Simulation summary

1. Zr15VO32 [P1]: r2SCAN+U bulk modulus K 202 GPa
2. MgIn2O4 [Imma]: r2SCAN bulk modulus K 156 GPa
3. Ag2HgSiTe2S2 [C2]: r2SCAN bulk modulus K 43 GPa
4. HoAlO3 perovskite: r2SCAN+U bulk modulus K 216 GPa
5. Sr2NCl [R-3m]: r2SCAN bulk modulus K 53 GPa
6. RbCuO2 [Cmcm]: r2SCAN bulk modulus K 39 GPa
7. L21 Co2MnAl: r2SCAN bulk modulus K 197 GPa
8. Zr3TiO [Pm-3m]: r2SCAN bulk modulus K 138 GPa
9. GaHf3N2 [P6_3/mmc]: r2SCAN bulk modulus K 198 GPa
10. YFe4Ge2 [Pnnm]: r2SCAN bulk modulus K 119 GPa
11. chalcopyrite MgSnAs2 [I-42d]: r2SCAN bulk modulus K 53 GPa
12. zircon-type ScVO4 [I4_1/amd]: r2SCAN bulk modulus K 164 GPa [experimental value: bulk modulus 178 GPa (zircon, 300 K, high-pressure powder XRD)]
13. chalcophanite (ZnMn3O7·3H2O): r2SCAN+U+rVV10 bulk modulus K 93 GPa
14. half-Heusler ZrRhSb: r2SCAN+rVV10 bulk modulus K 153 GPa
15. As [I2_13]: r2SCAN+rVV10 bulk modulus K 40 GPa [experimental value: As (R-3m): bulk modulus 41.2 GPa (single crystal, single-crystal X-ray diffraction in helium at room temperature)]
16. Heusler Ru2FeSi: r2SCAN bulk modulus K 270 GPa
17. Sr6BiO8 [Fm-3m]: r2SCAN bulk modulus K 86 GPa
18. CaPt6Ga4 [P-6m2]: r2SCAN bulk modulus K 171 GPa
19. CaMo2O4 [Fd-3m]: r2SCAN+U+rVV10 bulk modulus K 151 GPa
20. CaLaPt8B2 [P6/mmm]: r2SCAN bulk modulus K 190 GPa
21. antiperovskite Nd3SnN [Pm-3m]: r2SCAN bulk modulus K 85 GPa
22. Ag2HgSiSe2S2 [C2]: r2SCAN bulk modulus K 49 GPa
23. Ta4Fe4Si7 [I4/mmm]: r2SCAN bulk modulus K 207 GPa
24. beta-Y2Si2O7 [C2/m]: r2SCAN+rVV10 bulk modulus K 149 GPa [experimental value: Y2Si2O7 (γ, P21/c): bulk modulus 112 GPa (ceramic)]